DFT results

| compound | space group | system | method | result | experiment |
|---|---|---|---|---|---|
| Ti$_4$WC$_5$ | R$\bar{3}$m | - | DFT-r2SCAN | crystal density 7.11 g/cm³; signed distance to the hull of all other phases (positive above) 48 meV per atom; cohesive energy of the solid 7.27 eV atom⁻¹; D(E$_F$) 0.20 per eV per atom | - |
| (11$\bar{2}$3)-oriented Y$_2$Ir$_3$Si surface | R$\bar{3}$m | - | DFT-r2SCAN | specific surface energy 1.77 J m⁻² | - |
| orthorhombic lanthanum lutetium oxide | - | - | r2SCAN with the gap of HSE06, with independent particles | maximum principal index of refraction at λ = 532 nm 2.04 | - |
| LiSc$_4$Al$_3$ | Im$\bar{3}$m | spin-orbit: if heavy | isotropic Eliashberg theory in r2SCAN | isotropic Migdal–Eliashberg critical temperature 0.0 K | - |
| Ag2AlBSe4 | I-4 | - | DFT-r2SCAN | formation energy from the elements -0.42 eV atom⁻¹ | - |
| In2Te2Se | Cc | - | DFT-HSE06 | net magnetization 0.00 μ_B/atom | - |
| tellurobismuthite (bismuth telluride) | - | - | the RPA on the volume (on r2SCAN's orbitals) | equilibrium volume V$_0$ within the random phase approximation (RPA) 34.34 Å³/atom | volume = 33.95 Å³/atom (diffraction) |
| Sr2ZnOsO6 | P21/c | gap: HSE06, wavelength: 193, period: 100, width: 30, height: 150 | Meep, on r2SCAN | extinction ratio of the wire-grid polariser at a wavelength of 193 nm 27.4 dB; wire-grid transmission for the passed polarisation at 193 nm 31 % | - |
| Zr$_7$N$_8$ | P$\bar{1}$ | - | r2SCAN+rVV10 | bulk modulus B 238 GPa | - |
| Bi$_3$MgO$_6$ | R$\bar{3}$ | - | DFT-r2SCAN | crystal density 8.18 g/cm³; signed distance to the hull of all other phases (positive above) 109 meV per atom; cohesive energy of the solid 4.02 eV atom⁻¹; D(E$_F$) 0.31 per eV per atom | - |
| Ti$_6$Sn$_2$As | P$\bar{6}$2m | - | DFT-r2SCAN | net magnetization 0.00 μ_B/atom | - |
| CoOs | Pmma | - | DFT-r2SCAN | largest site-resolved magnetic moment 1.40 μB; saturation magnetic polarisation J$_s$ 0.00 T; unsigned degree of spin polarisation at E$_F$ 0.00 %; E(lowest non-FM order) − E(FM) -7 meV per magnetic atom | - |
| Sr$_4$SbI$_5$ | C2/m | - | DFT-HSE06 | computed minimum direct band gap 2.20 eV | - |
| calcite-type aluminum orthoborate | - | - | DFT-HSE06 | κ$_L$ along the highest-κ$_L$ direction (BTE, HSE06, 300 K) 42.97 W m⁻¹ K⁻¹; Δκ$_L$/κ$_L$ from natural to isotopically pure composition (HSE06, 300 K) 1.37 % | - |
| SrV3O7 | Pmmn | - | DFT-HSE06 | computed minimum direct band gap 3.80 eV | - |
| arsenic pentafluoride (AsF$_5$) | P6$_3$/mmc | - | r2SCAN+D4 | bulk modulus B 13 GPa | - |
| Ba$_3$Sn$_2$ | P4$_3$2$_1$2 | - | DFT-r2SCAN | bulk modulus B 28 GPa | - |
| Be$_4$Te$_3$Se | P$\bar{4}$m2 | - | DFT-r2SCAN | lattice contribution to the thermal conductivity along a at 300 K (Boltzmann transport, r2SCAN functional) 44.29 W m⁻¹ K⁻¹; r2SCAN lattice thermal conductivity κ$_L$ in the b direction at 300 K from the phonon Boltzmann equation 44.29 W m⁻¹ K⁻¹; κ$_{ph}$ ∥ c (300 K, BTE, r2SCAN) 30.41 W m⁻¹ K⁻¹; cutoff MFP giving half of the total lattice thermal conductivity at 300 K by the BTE with the r2SCAN meta-GGA 120.7 nm; isotope-pure κ$_{ph}$ at T = 300 K, averaged over directions (BTE, r2SCAN) 54.62 W m⁻¹ K⁻¹; τ$_{4ph}$⁻¹/τ$_{tot}$⁻¹ for heat-carrying modes (r2SCAN-BTE, T = 300 K) 6.5 % | - |
| copper diphosphide (CuP$_2$) | P2$_1$/c | - | an optimally tuned hybrid with spin-orbit coupling | computed E$_g$ 1.40 eV | band gap = 1.55 eV (optical absorption edge at room temperature) |
| CaZn$_5$ | P6/mmm | - | phonons alone in r2SCAN, at 300 K | electron λ$_{mfp}$ (300 K, r2SCAN, any SOC correction applied) 10.6 nm; resistivity due to phonon scattering at 300 K, calculated with the r2SCAN functional and any correction for spin-orbit interaction 12.20 uOhm cm | - |
| PbTi$_2$O$_6$ | Pbcn | - | DFT-HSE06 | computed minimum direct band gap 3.38 eV | - |
| Ba2ZnN2 | I4/mmm | - | DFT-r2SCAN | crystal density 5.43 g/cm³; signed distance to the hull of all other phases (positive above) -63 meV per atom; cohesive energy of the solid 3.64 eV atom⁻¹ | - |
| beta-diniobium nitride | P$\bar{3}$1m | - | DFT-r2SCAN | crystal density 8.21 g/cm³; signed distance to the hull of all other phases (positive above) -150 meV per atom; cohesive energy of the solid 6.92 eV atom⁻¹; D(E$_F$) 0.37 per eV per atom | Nb2N (phase not stated): density = 8.31 g/cm³ (X-ray) |
| cadmium hydroxychloride (Cd(OH)Cl) | P$\bar{3}$m1 | - | r2SCAN+D4 | static dielectric constant κ 6.8 | - |